Within DFT (r2SCAN), the copper iron sulfide Cu<sub>2</sub>Fe<sub>5</sub>S<sub>8</sub> (space group P-42m) is found to have a largest atomic magnetic moment of 3.39 μB.
Within DFT (PBE), EuCs<sub>4</sub>Si<sub>2</sub>Te<sub>6</sub> (space group P-31m) is found to have a formation energy of -0.9 eV per atom.
WNi<sub>2</sub>Ir intermetallic (space group I-4m2) was studied in DFT (PBE), where its formation energy equals -0.2 eV per atom.
the rubidium potassium cadmium fluoride Rb<sub>2</sub>KCdF<sub>5</sub> (space group P4/mmm) was studied in PBE0, where its calculated direct gap E<sub>g</sub>^dir equals 7.27 eV and its mass density equals 3.78 g cm⁻³.
CuNiO<sub>5</sub>P (space group C2/m) was studied in DFT (r2SCAN), where its average volume per atom equals 11 Å³ per atom.
the tin iridium sulfide Sn<sub>3</sub>Ir<sub>2</sub>S<sub>3</sub> (space group R-3) was studied in r²SCAN+rVV10, where its formation energy equals -0.4 eV per atom.
Cu2Ti3O7 (space group P-1) was studied in hybrid DFT (HSE06), where its magnetization M equals 0.0 μ_B/atom.
Within r²SCAN+rVV10, calcium thioaluminate (space group Pc) is found to have a mass density of 2.26 g cm⁻³, an energy relative to the most stable decomposition products of 75 meV per atom and a cohesive energy (E<sub>coh</sub>) of 4.71 eV per atom.
Within DFT (PBE), TiMn4Co5 (space group P4/mmm) is found to have an average volume per atom of 12 Å³ per atom.
Within r²SCAN+rVV10, C2H9N5Cl2 (space group P21/c) is found to have an average volume per atom of 10 Å³ per atom. When it is measured, the volume is 9.96 Å³/atom (298 K, diffraction).
Within DFT (r2SCAN), magnesium gallate (space group R3m) is found to have a formation energy of -2.4 eV per atom.
silver nickelate (space group P2<sub>1</sub>/c) was studied in r²SCAN+U, where its mass density equals 7.20 g cm⁻³, its energy relative to the most stable decomposition products equals -28 meV per atom and its density of states at the Fermi level equals 0.23 per eV per atom.
tetragonal Mn2RbAsS (space group I4mm) was studied in hybrid DFT (HSE06), where its largest atomic magnetic moment equals 4.23 μB, its magnetization equals 0.00 T and its energy gain of the FM state over the most stable alternative spin configuration equals -316 meV per magnetic atom.
the chromium titanium oxide Cr<sub>2</sub>TiO<sub>8</sub> (space group C2/m) (element: Li) was studied in r²SCAN+U, where its average lithium insertion voltage equals 3.60 V and its Li insertion capacity equals 93 mAh/g.
Within DFT (r2SCAN), TlRb<sub>2</sub>AsI<sub>6</sub> (space group Fm-3m) is found to have an average volume per atom of 46 Å³ per atom.
Within DFT (PBE), Ge2Sb4Te5 (space group R-3m) is found to have a formation energy of -0.1 eV per atom.
the nickel tantalum selenide NiTa<sub>2</sub>Se<sub>7</sub> (space group C2/m) was studied in r²SCAN+rVV10, where its Se-p fraction of N(E<sub>F</sub>) equals 51 %.
the calcium bismuth bromide Ca<sub>4</sub>BiBr<sub>5</sub> (space group C2/m) was studied in DFT (r2SCAN), where its mass density equals 3.74 g cm⁻³, its energy relative to the most stable decomposition products equals 21 meV per atom and its cohesive energy (E<sub>coh</sub>) equals 3.72 eV per atom.
Within DFT (r2SCAN), the sodium lithium telluride NaLiTe (space group P6<sub>3</sub>/mmc) is found to have an average volume per atom of 25 Å³ per atom. Experimentally, NaLiTe (Pnma) has a volume of 25.07 Å³/atom (diffraction).
Sr2MgIF5 (space group C2/m) was studied in DFT (r2SCAN), where its formation energy equals -3.6 eV per atom.
Within hybrid DFT (HSE06), distrontium cerate (space group Pbam) is found to have a calculated direct gap E<sub>g</sub>^dir of 4.27 eV.
Lu2CdS4 (space group Fd-3m) was studied in r²SCAN+rVV10, where its bulk modulus equals 74 GPa.
sodium borohydride (space group P6<sub>3</sub>mc) was studied in hybrid DFT (HSE06), where its calculated E<sub>g</sub> equals 7.8 eV.
SrThZn4Ge4 (space group P4/mmm) was studied in r²SCAN+rVV10, where its shear modulus G equals 27 GPa and its Young's modulus equals 72 GPa.